DFT results

Within DFT-HSE06, hexagonal LaSiO3F [P-62c] is found to have a magnetization M of 0.00 μB per atom. ScZr2N3 [P63mc] was studied in DFT-r2SCAN, where its bulk modulus equals 242 GPa. Within DFT-r2SCAN, the (130) surface of orthorhombic Y3CBi [Cmmm] is found to have a surface energy σ of 0.96 J/m2. Within DFT-HSE06, monoclinic Li16Fe8GaB7O32 [C2] is found to have a ΔH_f of -2.14 eV per atom. Within RPBE, the (112) surface of orthorhombic vanadium iron boride (VFe2B4) [Immm] is found to have an E_ads(H) from RPBE of -0.34 eV, an OH adsorption energy (RPBE) of -0.46 eV and a ΔE_H* − ΔE_OH* from RPBE of 0.12 eV. Within r²SCAN+rVV10, NaCdSbS3 [C2/c] is found to have a magnetization M of 0.00 μB per atom. Within DFT-r2SCAN, ErRuAsO [P4/nmm] is found to have a V/N of 15.9 Å³ per atom. Within r²SCAN+rVV10, BiScTe3 [R3m] is found to have a shear modulus G of 20 GPa and a Young's modulus of 50 GPa. The (001) surface of orthorhombic BaCaGdNbO6 [P222] was studied in DFT-r2SCAN, where its surface energy σ equals 1.04 J/m2. A Cu atom occupying a Zn lattice site in monoclinic ZnH2C4O4 [C2/c] was studied in the study of a defect in HSE06 (with r²SCAN's lattice and size correction), where its acceptor transition level of the defect above the valence band maximum (HSE06) equals 3.98 eV and its HSE06 energy separation between the deepest defect level and the nearest band edge equals 0.79 eV. orthorhombic scandium sulfide (Sc3S) [Cmcm] was studied in DFT-r2SCAN, where its D_calc equals 3.47 g/cm^3, its formation energy with respect to competing phases equals 71 meV/atom, its energy of cohesion equals 4.75 eV per atom and its electronic DOS g(E_F) equals 0.71 per eV per atom. Within DFT-HSE06, orthorhombic Ca3Cu12NiSn16O48 [Fmm2] (remark: the magnetic order is undecided) is found to have a maximum atomic magnetic moment μ_max of 1.63 μ_B, a magnetic polarization J of 0.13 T and a magnetic energy difference ΔE = E_other − E_FM (lowest-energy other order) of -2 meV per magnetic atom. Within DFT-r2SCAN, the (100) surface of tetragonal Y4ThPd15 intermetallic [P4/mmm] is found to have a surface energy σ of 1.71 J/m2. Within DFT-HSE06, orthorhombic strontium lead zirconium oxide (SrPb15Zr16O48) [Imm2] is found to have a magnetization M of 0.00 μB per atom. Within DFT-r2SCAN, trigonal manganese hexacyanoosmate(II) (Mn2Os(CN)6) [P-31m] is found to have a V/N of 14.2 Å³ per atom. Within r²SCAN+rVV10, the (111) surface of monoclinic cesium uranium fluoride (Cs2UF7) [P21/c] is found to have a surface energy σ of 0.24 J/m2. orthorhombic SrSi6N8 [Imm2] was studied in DFT-r2SCAN, where its D_calc equals 3.48 g/cm^3, its formation energy with respect to competing phases equals -4 meV/atom and its energy of cohesion equals 5.83 eV per atom. An interstitial P atom in orthorhombic titanium rhodium nitride (Ti3RhN) [Cmcm] was studied in DFT-r2SCAN, where its interstitial phosphorus binding energy equals -0.62 eV, its relaxation volume of one P interstitial equals 17.6 Å³ and its change in total magnetization of the cell upon insertion of one P atom equals 0.00 μ_B. Within DFT-r2SCAN, chalcopyrite lithium indium diselenide is found to have a shear modulus G of 15 GPa and a Young's modulus of 39 GPa. Within DFT-HSE06, triclinic lithium diselenide (Li2Se2) [P-1] is found to have a magnetization M of 0.00 μB per atom. zircon-type NbBO4 was studied in r²SCAN+rVV10, where its bulk modulus equals 286 GPa. A Na atom occupying a Ca lattice site in tetragonal calcium lanthanum silver fluoride (Ca2LaAgF8) [I4/mmm] was studied in the study of a defect (r²SCAN, against HSE06's band edges, with one trapped carrier's self-interaction removed), where its defect formation energy at mid-gap under the most favorable growth conditions equals -1.54 eV. tetragonal Sc4CoRu3 intermetallic [I4/mmm] was studied in DFT-r2SCAN, where its D_calc equals 6.95 g/cm^3, its formation energy with respect to competing phases equals 8 meV/atom, its energy of cohesion equals 5.47 eV per atom and its electronic DOS g(E_F) equals 0.65 per eV per atom. Within DFT-r2SCAN, the (012) surface of Mn2Ni [Pnma] is found to have a surface energy σ of 1.96 J/m2. Within the study of a defect (r²SCAN, against HSE06's band edges), a Sb atom occupying a Si lattice site in monoclinic Cu2SiS3 [Cc] is found to have a defect formation energy at mid-gap under the most favorable growth conditions of 2.03 eV. An interstitial H atom in cubic Zn4Se3S [P-43m] was studied in the study of a defect in DD-RSH-CAM (with r²SCAN's lattice and size correction), where its DD-RSH-CAM acceptor ionisation energy of the defect, measured from the valence band edge equals 2.25 eV, its deepest defect level from the nearest band edge (DD-RSH-CAM) equals 0.96 eV, its interstitial H donor level below the CBM (DD-RSH-CAM) equals 0.96 eV and its ΔE_form(H_i, q = +1, E_F = E_VBM) from DD-RSH-CAM with a H2(g) reservoir equals 0.17 eV. Within DFT-r2SCAN, orthorhombic indium protactinium vanadium oxide (In24PaV7O56) [Fmm2] is found to have a V/N of 12.2 Å³ per atom. A neutral O vacancy in orthorhombic MgNiGeO4 [Pnma] (μ_O at the O-rich limit) was studied in r²SCAN+U, where its defect formation energy equals 4.12 eV. orthorhombic Tm6Fe2Tl intermetallic [Immm] was studied in DFT-r2SCAN, where its V/N equals 24.6 Å³ per atom. Within DFT-PBEsol, orthorhombic YGa intermetallic [Cmcm] is found to have a ΔH_f of -0.70 eV per atom. Experiment gives it a formation enthalpy of -140 kJ/mol, or -0.74 eV/atom (powder, high-temperature direct synthesis calorimetry). Within DFT-HSE06, Sr4As2S [I-42d] is found to have a V/N of 29.3 Å³ per atom. Within DFT-r2SCAN, Ba3Ti3O8 [Cmcm] is found to have a maximum atomic magnetic moment μ_max of 0.46 μ_B, a magnetic polarization J of 0.11 T and an absolute DOS spin polarization at E_F of 81 %.